MnNb2S4 in Pnnm | HSE06+D3 | computed band gap 1.02 eV
KNa2Zn3Sb3 in R32 | HSEsol | computed band gap 0.87 eV
Bi2O2(SeO3) in Cmc21 | HSE06 hybrid DFT | computed band gap 3.32 eV
LiScIn2Cl6 in Fm-3m | HSE06 hybrid DFT | computed band gap 4.19 eV
Mn2Tl15S3 in R-3m | r2SCAN+rVV10 | computed band gap 0.00 eV
Rb2Pd3S4 in Fmmm | HSEsol | computed band gap 2.21 eV
CaAc2S4 in Pbam | HSE06 hybrid DFT | computed band gap 2.45 eV
Gd3Au4Ge4 in Immm | r2SCAN meta-GGA | computed band gap 0.00 eV
chalcopyrite CaGeN2 | r2SCAN meta-GGA | computed band gap 3.35 eV
RbCuSe in P63/mmc | DD-r2SCANH with spin-orbit coupling | computed band gap 1.43 eV
K2CuRhCl6 in Fm-3m | HSE06 hybrid DFT | computed band gap 1.45 eV
TlAgTe in Pnma | HSE06 hybrid DFT | computed band gap 1.11 eV
Lu2I2Br in C2/m | HSE06 hybrid DFT | computed band gap 1.00 eV
Na2CuBe3P3 in P-6m2 | r2SCAN+rVV10 | computed band gap 0.41 eV
Zr2Co3Ga in R-3m | r2SCAN meta-GGA | computed band gap 0.00 eV
Sr4P2Te in R-3m | HSE06 hybrid DFT | computed band gap 2.36 eV
MoNiAs2 in P63/mmc | HSE06 hybrid DFT | computed band gap 0.00 eV
PbFCl-type PrOCl in P4/nmm | HSE06 hybrid DFT (remark: 4f levels left out) | computed band gap 5.97 eV
TbHO in Pnma | HSE06 hybrid DFT (remark: 4f levels left out) | computed band gap 3.98 eV
BaZn2As2 in P-3m1 | HSE06 hybrid DFT | computed band gap 1.00 eV [experimental value: BaZn2As2 (tetragonal ThCr2Si2-type (beta), I4/mmm): band gap 0.23 eV (ceramic, four-probe dc conductivity)]
RbAuCl3 in P21/c | r2SCAN+rVV10 | computed band gap 0.79 eV
CsLiPtSe3 in C2/m | vdW-DF-cx | computed band gap 0.26 eV
K6Ni2O7 in P-1 | r2SCAN meta-GGA | computed band gap 0.29 eV
LiCuS in Pnma | r2SCANh | computed band gap 2.13 eV [experimental value: LiCuS (phase not stated): optical gap 2.5 eV (assuming forbidden direct transition, sputtered film, optical transmission and reflection)]